Simulation summary

When Zn3MgS3Se (space group Amm2) (-3% biaxial strain in (001), no Poisson relaxation) is calculated with PBEsol0, the computed band gap is 3.91 eV.
When Ag3Hg2 (space group C2/m) is calculated with r2SCAN, the density of states within about 0.2 eV of the Fermi level is 0.248 states/eV per atom.
When MoW2TiSi8 (space group Pmmm) is calculated with PBEsol, the density of states within about 0.4 eV of the Fermi level is 0.251 states/eV per atom, the shear modulus (Hill average) is 170.5 GPa, the Young's modulus (Hill average) is 400.7 GPa, the Poisson's ratio (Hill average) is 0.175, the longitudinal speed of sound in a polycrystal is 7.556 km/s and the transverse speed of sound in a polycrystal is 4.742 km/s.
When GaAl2Co9 (space group Immm) is calculated with rev-vdW-DF2, the magnetic moment is 0.96 μB/atom.
We ran HISS+SOC on GaIn3As3Sb (space group Pm) ([001] axis strained uniaxially by +0.75%) and found that its computed smallest direct gap is 0.188 eV, its energy relative to the unstrained cell is 0.604 meV/atom and its uniaxial stress, positive in tension is 0.807 GPa.
In experiments on unstrained SiC (P63mc), the band gap is 3.33 eV (optical). When 2H-SiC (space group P63mc) (+1.2% [11-20]/[1-100] shear strain) is calculated with LMBJ, the computed band gap is 3.23 eV.
When unstrained GaN (P63mc) is measured, the volume is 11.52 Å³/atom (diffraction). When GaN (space group R3m) (-0.8% (0001) biaxial strain) is calculated with PBEsol, the volume is 11.2 Å³/atom.
When SnSrSe2 (space group Cm) is calculated with PBEsol, the volume is 28.3 Å³/atom.